Simulation summary

Task: estimate the r2SCAN meta-GGA result for cobalt oxyhydroxide (CoO(OH)) (Pmn2$_{1}$).
Answer: average volume per atom 7 Å³/atom
Measurements on CoO(OH) (P63/mmc) find a volume of 7.77 Å³/atom (diffraction).